First-principles data

1. monoclinic ordered GaP₀.₅As₀.₅ (C2/m), (110) slab, 7.6 Å thin film: SCAN electron work function 5.3 eV
2. orthorhombic ordered MoGe₀.₅Si₁.₅ (Amm2), (010) slab, 4.6 Å thin film: PW91 electron work function 4.5 eV
3. tetragonal RhNiAl₂ (P4/mmm), (110) slab, 4.1 Å thin film: PBEsol electron work function 4.8 eV
4. trigonal strontium digermanide (SrGe₂) (P3̄m1), (112̄0) slab, 10.3 Å thin film: PBEsol electron work function 3.7 eV
5. orthorhombic Ta₂NbC₃ (Immm), (001) slab, 9.4 Å thin film: PBE electron work function 4.0 eV
6. BiSb₃Se₄Te₂, neutral V_Sb (site 1 of 3) in a sheet, 20-atom host supercell: PBEsol (remark: doubtful) electron work function 5.8 eV
7. hcp zinc metal, (0001) slab, 4.9 Å thin film: PBE electron work function 4.3 eV [observed: work function 4.4 eV (single crystal, (0001) face, photoemission)]
8. α-Ti (P63/mmc), (11-20) surface, 8.7 Å film: LDA electron work function 2.7 eV [observed: Ti (P63/mmc): work function 4.1 eV (approximate value, photoelectric threshold)]
9. tetragonal Hf₃TiCN₃ (P4mm), (110) slab, 11.3 Å thin film: r2SCAN+rVV10 electron work function 2.5 eV
10. Pt3Ni4 (C2/m), (100) surface, 10.7 Å film: PBE electron work function 5.2 eV
11. monoclinic Ta₂NbTe₆ (C2/m), (010) slab, 5.4 Å thin film: r2SCAN electron work function 5.2 eV
12. WSSe, neutral S_W in a sheet, 36-atom host supercell: revPBE (remark: doubtful) electron work function 4.9 eV